Simulation summary

G0W0@r2SCAN predicts that cubic BaZrO3 (Pm-3m) (on the r2SCAN structure) has a computed band gap of 5.16 eV. Experimentally, it has a band gap of 4.8 eV (cubic perovskite, powder, UV-visible spectroscopy). r2SCANh predicts that YCl3 (C2/m) has a computed band gap of 6.10 eV. r2SCAN0 gives Pb2Nb2O3(SeO3)4 (C2/c) a computed band gap of 4.92 eV. In experiments on Pb2Nb2O3(SeO3)4 (monoclinic), the band gap is 3.15 eV. HSE06, corrected for spin-orbit coupling predicts that tetrahedrite Cu₁₂Sb₄S₁₃ has a computed band gap of 0.00 eV. optB88-vdW predicts that monoclinic KSb (P2₁/c) has a computed band gap of 0.70 eV. Measurements on it find a band gap of 0.9 eV. B3LYP gives monoclinic CsInTe₂ (C2/c) a computed band gap of 2.32 eV. Experimentally, CsInTe2 (I4/mcm) has a band gap of 2.16 eV. B3LYP gives monoclinic Pb₅S₂I₆ (C2/m) (after r2SCAN+rVV10 structural relaxation) (remark: it relaxed far from the starting structure) a computed band gap of 2.88 eV. When Pb5S2I6 (C2/m) is measured, the optical gap is 2.0 eV (single crystal, 298 K, approximate value, reflectance). GLLB-SC predicts that stannite copper cadmium tin selenide (I4̄2m) (r2SCAN-optimized structure) has a computed band gap of 0.29 eV. In the lab, it shows a band gap of 0.96 eV. HSE06+D3 gives Tl6SeI4 (P4/mnc) a computed band gap of 1.78 eV. Measurements on Tl6SeI4 (P4/mnc) find a band gap of 1.86 eV (tetragonal, direct). optB88-vdW predicts that rock-salt europium selenide has a computed band gap of 0.00 eV. As measured, it has an optical gap of 1.78 eV (absorption edge). PBEsol-1/2 predicts that CdP4 (P21/c) (on the r2SCAN structure) has a computed band gap of 0.65 eV. Measurements on it find a band gap of 1.15 eV (monoclinic, polycrystal, thermal gap from electrical measurements, resistivity and Hall constant). r2SCAN0 gives sodium sulfate-V a computed band gap of 8.37 eV.